Within DFT (PBE), Sn4As (I4/mmm) is found to have a volume of 26.3 Å³ per atom. Experimentally, NiFe (alloy, Fm-3m) has a saturation moment per atom of 1.64 μB (magnetic induction). Within DFT-LDA, NiFe (P6̄m2) is found to have a net magnetic moment of 1.46 μB per atom. Within DFT-LDA, NbWSSe₃ (P3m1) (under biaxial strain of +3% in the (0001) plane) is found to have a density of states within about 0.2 eV of the Fermi level of 0.510 states/eV per atom. In₂PAs (P4̄m2) was studied in DFT (PBE) (remark: doubtful: the k-mesh, or the interpolation on it, may be too coarse), where its elastic constant C44 equals 32.12 GPa, its Poisson's ratio (Hill average) equals 0.306, its Vickers hardness (empirical estimate) equals 3.606 GPa, its longitudinal speed of sound in a polycrystal equals 4.147 km/s, its transverse speed of sound in a polycrystal equals 2.192 km/s and its elastic Debye temperature equals 240.2 K. Mo₂GeC (P3m1) was studied in PBE+SOC, where its mean Fermi velocity equals 1.565 10⁵ m/s. Si₅C₃Ge₂ (Imm2) (uniaxially strained by +3% along [001], zero transverse strain) was studied in DFT (PBE), where its mean distance to the nearest neighbour equals 2.033 Å, its shortest distance from C to its first shell of neighbours equals 1.933 Å and its longest distance from C to its first shell of neighbours equals 1.950 Å. Within DFT (PBEsol), PbCdS2 (Pmn21) (on the lattice of PbCdSe2) is found to have a mean distance to the nearest neighbour of 2.681 Å and a mean distance from the S site to its first shell of neighbours of 2.891 Å. Within SevenNet-0+D3(BJ) (machine-learned potential), ZnIn2S2Se2 (Cmm2) is found to have a lowest optical phonon at the zone centre (negative if imaginary) of 53.38 cm⁻¹. Experimentally, CdS (P63mc) has a band gap of 2.4 eV (295 K). Within WC, wurtzite CdS (P63mc) is found to have a computed band gap of 1.06 eV. RhCuAl₄ (P4/mmm) (at 6 GPa) was studied in DFT-LDA, where its density of states within about 0.2 eV of the Fermi level equals 0.446 states/eV per atom. Within DFT (PBE), TaVS₅ (Pmm2) (at 3 GPa) (remark: doubtful) is found to have a net magnetic moment of 0.07 μB per atom. Within DFT (PBE), GeSi₉ (R3m) (+2% uniaxial strain parallel to [11̄00]) (remark: doubtful: the k-points may have missed a band edge, or a crossing of bands) is found to have a mean electron effective mass of 0.29 electron masses. Within DFT (PBE), Hg2Cd2S3Se (P3m1) (on the lattice of Hg2Zn2S3Se) is found to have a computed band gap of 0.15 eV. PbH₂GeO₄ (I4̄2d) (at 6 GPa) was studied in HSE06@PBE, where its computed smallest direct gap equals 5.337 eV. As measured, In0.5Ga0.5N (alloy, wurtzite, P63mc) has a band gap of 1.75 eV (film, 295 K, optical absorption). Within MS2, InGaN₂ (P3m1) is found to have a computed smallest direct gap of 0.224 eV. FeSi-type CoSi was studied in DFT (PBE), where its lowest optical phonon at the zone centre (negative if imaginary) equals 176.1 cm⁻¹. TlGaAlP₃ (Imm2) was studied in DFT (PBEsol), where its mean electron effective mass equals 0.08 electron masses. Within DFT (PBEsol), Ta2W3 (Fmmm) (+2% uniaxial strain along [100]) is found to have a density of states within about 0.2 eV of the Fermi level of 0.584 states/eV per atom, an energy relative to the unstrained cell of 5.500 meV/atom and a uniaxial stress, positive in tension of 5.160 GPa. La₂Ag₃Pd₃Al₄ (Amm2) (under biaxial strain of -2.4% in the (100) plane) was studied in DFT (PBE), where its lattice constant a equals 9.100 Å, its lattice constant b equals 5.294 Å, its lattice constant c equals 9.492 Å, its density equals 7.469 g/cm³, its mean distance to the nearest neighbour equals 2.728 Å and its shortest distance from La to its first shell of neighbours equals 3.000 Å. Measurements on unstrained VN (Fm-3m) find a volume of 8.77 Å³/atom (diffraction). Within DFT (PBE), VN (P6₃mc) (under biaxial strain of +1.5% in the (0001) plane) is found to have a volume of 10.9 Å³ per atom. Hf₃S₄Se₂ (P3̄m1) was studied in rVV10, where its hole mass (harmonic mean over directions) equals 0.317 m_e. Within r2SCAN meta-GGA, Ga₃Al₃As₂Sb₄ (Cm) (under biaxial strain of -0.8% in the (100) plane) is found to have a computed smallest direct gap of 0.686 eV. Within AM05, Pt₄GeSi₃ (Cmc2₁) is found to have a formation energy of -0.69 eV per atom. Within DFT (PBEsol), TiWCo₄ (F4̄3m) is found to have a density of states within about 0.2 eV of the Fermi level of 1.588 states/eV per atom, a spin polarisation near the Fermi level of -16.31 % and a largest spin moment on one atom of 0.428 μB. Within DFT (PBE), MoAg (Cmmm) is found to have a formation energy of 0.50 eV per atom. Within HSE06 hybrid DFT, AlBN₂ (P3m1) is found to have a computed smallest direct gap of 5.763 eV. In experiments on Al0.5In0.5N (alloy, wurtzite, P63mc), the optical gap is 2.56 eV (film, sputtered on sapphire, degenerate n-type 10^20-10^21 cm-3, Burstein-Moss shifted). InAlN₂ (P3m1) was studied in DFT (PBE), where its computed smallest direct gap equals 1.082 eV. As measured, unstrained CuFeSe2 (P-42c) has a volume of 21.12 Å³/atom (diffraction). Within DFT (PBE), CuFeSe₂ (P3m1) (under biaxial strain of +1.5% in the (0001) plane) is found to have a volume of 21.9 Å³ per atom. CaCd₂P₂ (P3̄m1) (under biaxial strain of +2% in the (0001) plane) was studied in DFT (PBEsol), where its mean electron effective mass equals 0.16 electron masses. Within DFT (PBE), ZrNb₄VN₆ (P3m1) (remark: doubtful: it includes the strain energy of another functional's geometry) is found to have a formation energy of -1.09 eV per atom. Ba₂HfPbO₆ (P4/mmm) was studied in BLYP, where its computed band gap equals 0.46 eV. A nanosheet of HfPtS₂Se₂ (ε_biax = +3.2% in plane) was studied in r2SCAN meta-GGA (remark: doubtful), where its hole mass (harmonic mean over directions) equals 0.552 m_e and its energy relative to the unstrained cell equals 18.44 meV/atom.